Computed values

Crystal; Symmetry; System; Functional; Remark; Result; expt.
tetragonal Bi1 Ca4 I1 Se2; I4/mmm; -; r²SCAN; -; "frequency of the lowest Γ-point optical mode (negative values denote imaginary frequencies) 60.03 cm⁻¹; average high-frequency dielectric constant 6.332; orientationally averaged refractive index in the long-wavelength limit 2.516"; -
monoclinic Al3 Cu1 Ir1 Ru1; P2/m; -; PBEsol+SOC; -; calculated E_gap 0.00 eV; -
hexagonal Al1 Ge1 K1; P-6m2; -; r²SCAN+rVV10; doubtful; electron effective mass m* 0.32 m_0; -
tetragonal Ag1 As1 Ga2 Se2; I-4m2; -; r²SCAN; -; "directionally averaged lattice thermal conductivity κL at 300 K 2.115 W/mK; lattice contribution to the thermal conductivity normal to the c axis at 300 K 2.732 W/mK; lattice thermal conductivity (κxx + κyy + κzz)/3 at 300 K with one isotope per element 2.136 W/mK"; -
orthorhombic Ca2 Co1 O3; Immm; -; CHGNet 0.3.0 (machine-learned potential); -; K0 82 GPa; -
rhombohedral K1 Mg4 P3; R-3m; -; PET-MAD-S 1.6 (machine-learned potential); -; "GH 27.98 GPa; Hill-averaged Young's modulus 67.58 GPa; stiffness matrix element C11 97.45 GPa; stiffness matrix element C12 33.84 GPa; stiffness matrix element C13 17.12 GPa; stiffness matrix element C33 45.92 GPa"; -
CsRb2KS2; P-4m2; -; r²SCAN; -; cell volume per atom 39.4 Å³ per atom; -
monoclinic Al1 Ga2 La3 Si3 Sr3; C2; -; r²SCAN; -; DOS near EF (about ±0.4 eV) 0.526 states/eV per atom; -
wurtzite BP; -; (11-20) biaxial strain, ε = +0.75%; HSE; without LO-TO splitting; highest phonon wavenumber at q = 0 (without LO–TO splitting) 833 cm⁻¹; unstrained BP (zinc blende, F-43m): highest zone-centre phonon 794 cm⁻¹ (300 K, Raman scattering)
trigonal Mo1 Nb2 S8 Zr1; P3m1; -; r²SCAN+D3(BJ); -; "spin polarization near EF -32.24 %; maximum atom-resolved spin moment 0.508 Bohr magnetons"; -
tetragonal Ag6 Al1 Cd1; P4/mmm; -; r²SCAN; -; intrinsic resistivity at 300 K 5.8 μΩ-cm; -
orthorhombic Br4 Cl1 I3; Imm2; -; HSE06+D3(BJ); doubtful: it relaxed to a cell whose proportions differ from the given one's by over 8%; "orientationally averaged effective hole mass (harmonic average) 0.773 m_0; highest Γ-point phonon frequency of the simulation cell 211.4 cm⁻¹; mixing enthalpy with respect to Cmcm BrCl and Cmcm BrI -8.551 meV/atom"; -
orthorhombic C1 N1; Pnnm; (010) biaxial strain, ε = -3%; HISS; without LO-TO splitting; highest phonon wavenumber at q = 0 (without LO–TO splitting) 1562 cm⁻¹; unstrained C1 N1 (Pbca): highest zone-centre phonon 2340 cm⁻¹ (20 K, Raman spectroscopy)
beta-Ga2O3; -; -; optB88-vdW; -; calculated minimum direct band gap 2.214 eV; smallest direct gap 4.9 eV (β, ARPES)
Sr2Ru4Ge2AsP; Amm2; -; HSE; -; cell volume per atom 18.6 Å³ per atom; -
orthorhombic Ca1 Ge1 Pt1 Si2; Fmm2; -; r²SCAN-L; -; cell volume per atom 18.6 Å³ per atom; -
GeSi3; P-4m2; +1.5% biaxial strain in the (001) plane, other dimensions held; r²SCAN; -; calculated minimum direct band gap 0.786 eV; -
trigonal Ag1 Al2 Au2 La1; P-3m1; in the SrAu2AgAl2 lattice; r²SCAN; -; "phonon resistivity ρph perpendicular to c at T = 300 K 16.41 μΩ-cm; phonon-limited resistivity along the c axis at 300 K 68.58 μΩ-cm; electron-phonon coupling constant λ 0.519; electron MFP at 300 K 7.000 nm"; -
Au3Cu; I4/mmm; -1.2% biaxial strain in the (100) plane; r²SCAN; -; "DOS near EF (about ±0.2 eV) 0.275 states/eV per atom; mean Fermi velocity ⟨vF⟩ 11.74 10⁵ m/s; total energy per atom referenced to zero strain 0.402 meV/atom; ⟨σ∥⟩ (tension positive) -0.551 GPa"; -
Mg2Rh3In; Cmmm; -; PET-OMat-S (machine-learned potential); -; frequency of the lowest Γ-point optical mode (negative values denote imaginary frequencies) 74.07 cm⁻¹; -
cubic Ge1 Li1 Ni1 Sc1; F-43m; in the LiScNiSi lattice; GGA-PBEsol; -; net spin moment 0.00 μB/atom; -
tetragonal Nb1 Ru1 Zr1; I4mm; -; HSE; -; "DOS near EF (about ±0.2 eV) 0.296 states/eV per atom; mean Fermi velocity ⟨vF⟩ 7.473 10⁵ m/s; GH 100.1 GPa; Hill-averaged Young's modulus 256.1 GPa; stiffness matrix element C11 368.2 GPa; stiffness matrix element C12 102.3 GPa"; -
orthorhombic Ba3 Se1 Te2; Immm; -; GGA-PBEsol; -; static k value 13.9; -
cubic K3 P1 S4; I-43m; -; PET-MAD-S 1.6+D3(BJ) (machine-learned potential); -; "stiffness matrix element C11 47.56 GPa; stiffness matrix element C12 7.47 GPa; stiffness matrix element C44 -7.43 GPa"; -